Calculated properties

3C-SiC [F-43m], (110) surface, 10.8 Å film, hydrogen-capped | HSE06@PBE | ionization potential 5.67 eV
InGaSSe [R3m] | PBE+D3(BJ) | volume 25.1 Å³ per atom
Cd4HgTe2Se3 [Cm] | r2SCAN | mean distance from Te to its 4 nearest neighbours 2.820 Å | mean distance from Se to its 4 nearest neighbours 2.680 Å
TiSi, film with its surfaces parallel to the (001) planes, approximately 10 Å thick, with Sn on the outermost Si sites | PBE | net moment 0.12 μB per atom
η-Hf3N2, Zr-on-Hf substitution (3-fold site), substituted fraction x = 1/21 | PBE | lattice constant a 3.220 Å | lattice constant c 23.36 Å | mean distance from the doped site to its 3 nearest neighbours 2.319 Å | change in volume per atom 0.234 %
Ge2SiC(11-20) [R3m], thickness t = 7.1 Å | PBE+D3(BJ) | work function 4.52 eV
Sn3SiO8 [Cmmm], neutral missing O atom (next to 1 Si), 24-atom simulation cell, with respect to the elemental phases | WC | defect formation energy 3.68 eV
bcc In(110), thickness t = 13.1 Å | LDA (remark: doubtful) | density of states within about 0.2 eV of the Fermi level 0.514 states/eV per atom
Co8AsP3 [Pm] | PBEsol | density 8.399 g/cm³ | mean distance to the nearest neighbour 2.189 Å | lattice constant a 5.456 Å | lattice constant b 3.496 Å | lattice constant c 6.628 Å | β of the conventional cell 90.23 °
Ti2SiGeO8 [Immm] | r2SCAN | mean electronic relative permittivity 5.263 | long-wavelength refractive index (mean over directions) 2.294
SrCu5 [P6/mmm], neutral missing Sr atom, (0001) biaxial strain ε = +3%, 36-atom cell, Sr-rich limit | r2SCAN (remark: doubtful: it includes the strain energy of another functional's geometry) | defect formation energy 2.71 eV
Ti2ZrVGe2Si6 [C222] | r2SCAN | volume 14.7 Å³ per atom
GeC [P63/mmc], two-dimensional structure, thickness of 3 layers | rSCAN | electron affinity 4.16 eV
BaZrO3 [P63/mmc] | PBE0+D3(BJ) | theoretical widest gap near the Fermi level 5.451 eV | theoretical gap between filled and empty levels 5.451 eV [experimental value: BaZrO3 (cubic perovskite, Pm-3m): band gap 4.8 eV (powder, UV-visible spectroscopy)]
Li3Sb [Pm-3m] | MACE-MPA-0 (machine-learned potential) | volume 18.7 Å³ per atom [experimental value: Li3Sb (Fm-3m): volume 17.64 Å³/atom (diffraction)]
In4TeSSe2 [Cm] | r²SCAN+rVV10 | mean electron mass 0.10 electron masses
SnGeCSi5 [Cm] | MACE-MPA-0 (machine-learned potential) (remark: doubtful: it relaxed to a cell whose proportions differ from the given one's by over 8%) | transverse speed of sound in a polycrystal 2.693 km/s | elastic Debye temperature 334.8 K
CdZnTe2 [R3m] | WC | theoretical widest gap near the Fermi level 0.511 eV | theoretical gap between filled and empty levels 0.511 eV
BaPt2S3 [P41212], Sr-on-Ba substitution, substituted fraction x = 1/4 | PET-OMat-S (machine-learned potential) | substitution energy 0.35 eV
HfSnS4 [P3m1], Sb-on-Sn substitution, 25% Sb doping | PBE+D3(BJ) (remark: doubtful) | net spin moment of the cell 0.093 μB | largest spin moment on one atom 0.014 μB
MgSiN2, film with its surfaces parallel to the (110) planes, about 10 Å thick, orientation given in the ordered crystal's axes, with beryllium in place of the outermost magnesium | PBE | electron affinity 3.46 eV
SnGe2Si5 [Amm2] | PBEsol | shear modulus (Hill average) 48.32 GPa | Young's modulus (Hill average) 119.9 GPa | energy of mixing from Ge3Si5 and Sn3Si5 in the Amm2 structure 11.70 meV/atom | Poisson's ratio (Hill average) 0.240 | Vickers hardness (empirical estimate) 7.297 GPa | longitudinal speed of sound in a polycrystal 6.127 km/s
CoNiAl2(010) [Pmc21], thickness t = 4.9 Å | PBEsol | surface energy 1.74 J/m²
Nb2SSe3 [P3m1], neutral missing Nb atom (next to 3 S and 3 Se), 24-atom simulation cell, with respect to the elemental phases | MACE-MPA-0 (machine-learned potential) (remark: doubtful: it includes the strain energy of another functional's geometry) | defect formation energy 4.69 eV